Computed values

Within r²SCAN, Ti5SiN8 (F-43m) ((001) plane strained biaxially by -2%) is found to have a density of 4.423 g/cm³, a mean distance to the nearest neighbour of 1.891 Å, a shortest distance from Ti to its first shell of neighbours of 1.909 Å, a longest distance from Ti to its first shell of neighbours of 2.117 Å and a strain normal to the (001) plane of 1.791 %.

Within GGA-PBE, Zr4Ni3P8 (P-4m2) is found to have a formation energy of -0.99 eV per atom.

VTaC2 (I41/amd) (-2% uniaxial strain along [100]) was studied in PET-OMat-S (machine-learned potential), where its volume equals 10.1 Å³ per atom.

Within SCAN, Sr3ZrSn2O9 (Cmmm) (remark: doubtful: it includes the strain energy of another functional's geometry) is found to have a formation energy of -2.89 eV per atom.

Within GGA-PBE, MgZn7S8 (P3m1) ((0001) in-plane biaxial strain of +3%, no out-of-plane cell relaxation) is found to have a hole mass (harmonic mean over directions) of 0.402 m_e, an energy relative to the unstrained cell of 16.52 meV/atom and a mean in-plane stress, positive in tension of 4.195 GPa.

β-MnO2 (P42/mnm) was studied in LDA, where its density of states within about 0.2 eV of the Fermi level equals 0.250 states/eV per atom and its largest spin moment on one atom equals 2.577 μB. Experimentally, it has an ordered moment of 2.34 μB (rutile, for Mn, neutron scattering).

Ba2ZrTiO6 (P4/mmm) was studied in GGA-PBEsol, where its calculated band gap equals 2.27 eV. In experiments on Ba2ZrTiO6 (alloy, Pm-3m), the band gap is 3.3 eV (diffuse reflectance).

Ba2Hf2P3I3 (P-6m2) was studied in GGA-PBE, where its formation energy equals -1.01 eV per atom.

Within rSCAN, GeSi2C3 (Cm) (remark: doubtful: it includes the strain energy of another functional's geometry) is found to have a formation energy of 0.68 eV per atom.

NiCuAl4 (P4/mmm) (in the unit cell of PtCuAl4) was studied in LDA, where its density of states within about 0.2 eV of the Fermi level equals 0.353 states/eV per atom.

LiBiTi2O6 (R3) ((0001) in-plane biaxial strain of +2%, no out-of-plane cell relaxation) was studied in GGA-PBE (remark: doubtful), where its mean electron effective mass equals 1.05 electron masses.

marcasite-type RuAs2 (uniaxial strain ε = -1.5% along [010]) was studied in SevenNet-l3i5 (machine-learned potential), where its volume equals 17.2 Å³ per atom. In the lab, unstrained RuAs2 (Pnnm) shows a volume of 16.61 Å³/atom (diffraction).

Ge7Si5 (Cm) ((001) plane strained biaxially by -3.6%) was studied in Tersoff (force field), where its energy relative to the unstrained cell equals 31.33 meV/atom and its mean in-plane stress, positive in tension equals -6.708 GPa.

AuBiTe2O8 (P2) (under 4 GPa) was studied in LAK, where its calculated smallest direct gap equals 0.319 eV.

Within r²SCAN, In2AlSb3 (I-4m2) (+0.5% biaxial strain in the (001) plane) is found to have a volume of 33.4 Å³ per atom.

Within LDA, AlBN2 (Pm) (+2.4% biaxial strain in the (001) plane) is found to have a mean in-plane stress, positive in tension of 7.275 GPa.